Cd₃Zn₂Se₂Te₃ (space group No. 44) ((010)-plane biaxial strain: -2%) was studied in HSE06 hybrid DFT, where its theoretical smallest direct gap equals 1.400 eV, its energy relative to the unstrained cell equals 6.003 meV/atom and its mean in-plane stress, positive in tension equals -1.603 GPa. B₂AsSb (space group No. 115) (under +4.5% shear between [100] and [001]) was studied in r2SCAN meta-GGA (remark: without LO-TO splitting), where its top optical phonon equals 688 cm-1. Experiment gives Ga2O3 (beta, monoclinic, C2/m) a highest zone-centre phonon of 767.3 cm⁻¹ (293 K, polarized micro-Raman). Within DFT (PBEsol), Ga2O3 (space group Ia-3) (remark: without LO-TO splitting) is found to have a top optical phonon of 695 cm-1. Bi₄As₂Se₃ (space group No. 164) (uniaxially strained by -2% along [11̄00]) was studied in HSE06+D3, where its lattice constant a equals 4.098 Å, its lattice constant c equals 16.91 Å, its density equals 8.151 g/cm³, its mean distance to the nearest neighbour equals 2.850 Å, its shortest distance from Se to its first shell of neighbours equals 2.807 Å and its longest distance from Se to its first shell of neighbours equals 3.073 Å. Within DFT-LDA, TaGe (space group No. 62) is found to have a density of states within about 0.2 eV of the Fermi level of 0.729 states/eV per atom. Within PET-OMat-S (machine-learned potential), Cs2LaBiSe4 (space group P2/m) is found to have a bulk modulus of 30 GPa. Within HSE06 hybrid DFT, BeZn₂Ge₃As₆ (space group No. 5) is found to have a volume of 21.7 Å³/atom. Within HSE06+D3(BJ), POFCl₂ (space group No. 14) (at 4 GPa) (remark: without LO-TO splitting) is found to have a top optical phonon of 1357 cm-1. rock-salt VC was studied in DFT-LDA, where its density of states within about 0.4 eV of the Fermi level equals 0.532 states/eV per atom and its highest zone-centre vibration of the computed cell equals 669.2 cm⁻¹. Ti₆O (space group No. 162) ((112̄0)-plane biaxial strain: +2%) was studied in DFT (PBEsol), where its density of states within about 0.2 eV of the Fermi level equals 0.833 states/eV per atom, its energy relative to the unstrained cell equals 8.749 meV/atom and its mean in-plane stress, positive in tension equals 4.433 GPa. Measurements on Sn2S3 (Pnma) find a volume of 23.28 Å³/atom (diffraction). Within rVV10, Sn₂S₃ (space group No. 12) is found to have a volume of 25.3 Å³/atom. Within PET-MAD-S 1.6 (machine-learned potential), YNbS₄ (space group No. 13) is found to have a shear modulus (Hill average) of 30.41 GPa, a Young's modulus (Hill average) of 80.82 GPa, a Poisson's ratio (Hill average) of 0.329, a longitudinal speed of sound in a polycrystal of 5.508 km/s, a transverse speed of sound in a polycrystal of 2.782 km/s and an elastic Debye temperature of 332.2 K. Ba3V2O8 (space group R-3m) (+1.5% uniaxial strain along [1-100]) was studied in PET-OMAD-S (machine-learned potential), where its energy relative to the unstrained cell equals 0.780 meV/atom and its uniaxial stress, positive in tension equals 1.101 GPa. Within r2SCAN meta-GGA, LaTaAs₂ (space group No. 166) is found to have a volume of 22.5 Å³/atom. Within r2SCAN meta-GGA, Ga₉NAs₈ (space group No. 157) ((101̄0)-plane biaxial strain: +0.8%) is found to have a volume of 21.5 Å³/atom. Lu₂Mn₃NiGe₄ (space group No. 21) was studied in DFT (PBEsol), where its density of states within about 0.4 eV of the Fermi level equals 0.661 states/eV per atom, its spin polarisation near the Fermi level equals -9.94 %, its shear modulus (Hill average) equals 60.20 GPa, its Young's modulus (Hill average) equals 156.7 GPa, its highest zone-centre vibration of the computed cell equals 330.7 cm⁻¹ and its largest spin moment on one atom equals 2.183 μB.